## half-Heusler LiAuSb, uniaxial strain ε = +3% along [110]
r²SCAN results
average volume per atom: 22 Å3/atom

## monoclinic ordered In0.5Ga0.5As [C2], P-4m2 ordering
PET-OMAD-S (machine-learned potential) results
average volume per atom: 25 Å3/atom

## W2ReO9 [Cmmm], +1.5% uniaxial strain along [100]
GGA-PBE results
average volume per atom: 14 Å3/atom

## cubic tantalum(IV) carbide
optB88-vdW results
average volume per atom: 11 Å3/atom
expt.: volume = 11.04 Å³/atom (diffraction)

## monoclinic Si8C5Ge3 [Pm], pressure: 10 GPa
r²SCAN results
average volume per atom: 13 Å3/atom

## monoclinic diantimony trisulfide (Sb2S3) [C2/m]
PBE+D3(BJ) results
average volume per atom: 24 Å3/atom
expt.: Sb2S3 (Pnma): volume = 24.41 Å³/atom (diffraction)

## W2MoGeSi5 [Cm], -3% uniaxial strain along [010]
SevenNet-l3i5 (machine-learned potential) results
average volume per atom: 14 Å3/atom

## orthorhombic Ta2NbAl6 [C222]
GGA-PBEsol results
average volume per atom: 17 Å3/atom